DFT results

According to PET-MAD-S 1.6 (machine-learned potential), Ti2Al2CN (Imm2) has a volume per atom of 12.2 Å^3/atom. According to DFT (PBEsol), ordered Sn0.75Si0.25 (P-4m2) has a volume per atom of 30.7 Å^3/atom. According to PET-OMAD-S (machine-learned potential), AlCu (P4/mmm) has a volume per atom of 13.0 Å^3/atom. In the lab, AlCu (C2/m) shows a volume of 14.03 Å³/atom (diffraction). According to rev-vdW-DF2, ordered GeS0.5Se0.5 (P21/m) has a volume per atom of 22.2 Å^3/atom. According to DFT (PBEsol), Ba2ZrPbO6 (Fm-3m) has a volume per atom of 15.2 Å^3/atom. According to PET-OMat-S (machine-learned potential), CaZn3Pd2 (Cmmm) has a volume per atom of 17.9 Å^3/atom. At the GFN1-xTB (tight binding) level, W2Se3S (Cm) shows a volume per atom of 18.2 Å^3/atom. At the DFT (PBEsol) level, Hg4S2SeTe (Cm) shows a volume per atom of 28.6 Å^3/atom. At the bond-order (force field) level, ordered CdTe0.5Se0.5 (P-4m2) shows a volume per atom of 30.6 Å^3/atom. At the DFT (r2SCAN) level, Ag2AlGaSe4 (I-4) shows a volume per atom of 24.8 Å^3/atom. According to DFT (PBEsol), Al5AsSbP3 (Pm) has a volume per atom of 22.5 Å^3/atom. According to PW91, HfTa2Nb2C5 (Imm2) has a volume per atom of 11.5 Å^3/atom. According to DFT (PBE), TaNbAsP (P3m1) has a volume per atom of 16.8 Å^3/atom. At the DFT (PBEsol) level, In2Ga2SbP3 (Fmm2) shows a volume per atom of 24.6 Å^3/atom. According to DFT (PBEsol), titanium orthosilicate (P21) has a volume per atom of 20.5 Å^3/atom. According to DFT (r2SCAN), ZrPtNiSi2 (F222) has a volume per atom of 14.8 Å^3/atom.